compound	symmetry	system	theory	remark	result	experiment
tetragonal AuTe2Tl	I-4m2, no. 119	-	PBEsol	-	volume 29 Å^3/atom	-
orthorhombic AgInS2	Aem2, no. 39	-	PBE	doubtful: it relaxed to a cell whose proportions differ from the given one's by over 8%	volume 25 Å^3/atom	AgInS2 (R-3m): volume 19.76 Å³/atom (diffraction)
tetragonal SrTiO3	I4/mcm	-3.6% biaxial strain in the (001) plane, other dimensions held	PET-OMat-S (machine-learned potential)	-	E(ε) − E(0) 40.95 meV per atom; ⟨σ∥⟩ (tension positive) -16.17 GPa	-
TaN	P-62m	-1.5% biaxial strain in the (0001) plane	PBEsol	-	density of states within about 0.2 eV of the Fermi energy 0.095 states/eV per atom; E(ε) − E(0) 11.76 meV per atom; ⟨σ∥⟩ (tension positive) -10.92 GPa	-